First-principles data

Compound & Symmetry & Case & Method & Result & experiment \\
\hline
AlB2-type TaB2 & P6/mmm & +3.6% uniaxial strain along [11-20] & DFT (r2SCAN) & lowest optical phonon frequency at Γ (imaginary shown as negative) 350.2 cm⁻¹ & - \\
Ag5 Se1 Te2 & C2/c, No. 15 & +1.2% biaxial strain parallel to (001) & DFT (r2SCAN) & atomic volume 26.6 Å³/atom & - \\
HNiS2 & Pmn21 & - & rev-vdW-DF2 & 589 nm reflectivity 45.26 %; refractive index n (λ = 589 nm) 2.465; imaginary part of the refractive index at 589 nm 2.451; refractive index n (λ = 193 nm) 1.606; imaginary part of the refractive index at 193 nm 0.918 & - \\
S8 Sn2 Ta1 Zr1 & P2/m, No. 10 & lattice parameters set to ZrTaSn$_{2}$Se$_{8}$ values & r2SCAN+D3(BJ) & density of states within about 0.4 eV of the Fermi energy 0.214 states/eV per atom & - \\
Mg2C & Fm-3m & -0.75% biaxial strain in the (001) plane & DFT (r2SCAN) & atomic volume 13.0 Å³/atom & - \\
Co1 Ge1 Hf1 & Pnma, No. 62 & - & BEEF-vdW & density of states within about 0.4 eV of the Fermi energy 0.735 states/eV per atom & - \\
S3 Y2 & Fddd, No. 70 & -2% biaxial strain parallel to (001) & DFT (PBEsol) & atomic volume 24.3 Å³/atom & unstrained S3 Y2 (P21/m): volume 23.57 Å³/atom (293 K, diffraction) \\
N & P$\bar{1}$, No. 2 & at 1 GPa & r2SCAN-L & electron effective mass m* 1.21 mₑ & - \\